Calculated properties

Crystal & Space group & Functional & Highest magnetic moment on any atom [μ_B] & μ_0M_s [T] & Energy of the lowest non-ferromagnetic order relative to the ferromagnetic state [meV per magnetic atom] & expt. \\
\hline
MnCr2S4 & C2/m & r2SCAN+rVV10 & 4.20 & 0.00 & -63 & MnCr2S4 (Fd-3m): ordered moment = 4.7 μB (powder, for Mn, 4.2 K, neutron diffraction), net moment = 0.176 μB/atom (roughly, in a non-collinear structure of the Yafet–Kittel type, at 1.8 K, by SQUID magnetometry, on a single crystal) \\